Experimentally, Cs2GeSe3 (monoclinic) has a density of 4.248 g/cm³ (X-ray density). When monoclinic Cs2GeSe3 [C2/m] is calculated with derived from the RPA on the volume (on r2SCAN's orbitals), the mass density ρ within the random phase approximation (RPA) is 4.30 g cm⁻³.

When hexagonal Gd3Ni8Sn4 [P63mc] is calculated with r2SCAN+DMFT at 600 K with a fixed double counting, paramagnetic, the band gap of the paramagnetic state from DMFT is 0.0 eV, the m*/m_band (DMFT) is 1.35, the linear specific-heat coefficient γ (DMFT, per f.u.) is 40.3 mJ/(mol K²), the largest instantaneous local magnetic moment along one axis from DMFT is 0.99 Bohr magnetons and the maximum persistent local magnetic moment along one axis in the paramagnetic state (DMFT) is 0.15 Bohr magnetons.

When CoRh4Si2 [R-3m] is calculated with r2SCAN meta-GGA, the theoretical energy band gap is 0.0 eV.

In the lab, PrSi (Pnma) shows a density of 5.84 g/cm³ (FeB type, X-ray density). We ran r2SCAN meta-GGA on orthorhombic PrSi [Pnma] and found that its calculated density is 5.66 g cm⁻³, its formation energy ΔE_cp relative to the most competing phases is -38 meV per atom and its DOS at the Fermi level is 0.66 per eV per atom.

We ran the RPA on formation and cohesion (on r2SCAN's orbitals) on chalcopyrite CuBS2 and found that its random-phase-approximation (RPA) formation energy is -0.49 eV atom⁻¹ and its RPA atomization energy per atom is 4.07 eV atom⁻¹.

We ran r2SCAN meta-GGA on Sc3S2 [R-3m] (no spin) and found that its calculated density is 3.37 g cm⁻³, its atomization energy per atom is 5.28 eV atom⁻¹ and its DOS at the Fermi level is 0.836 per eV per atom.

We ran r2SCAN, Reuss's bound at 300 K on cubic TiCoRuAl [F-43m] and found that its r2SCAN-calculated K_Reuss at 300 K is 209.7 GPa.

In experiments on La2MoO6 (I-42m), the band gap is 3.65 eV (powder, absorption edge from reflection spectrum). When orthorhombic La2MoO6 [P212121] is calculated with G0W0 with the Bethe-Salpeter equation (from r2SCAN), the theoretical optical band gap (G0W0-BSE) is 3.44 eV, the lowest direct exciton energy (G0W0+BSE) is 3.44 eV and the theoretical electron–hole binding energy counted in the optical gap E_opt is 0.92 eV.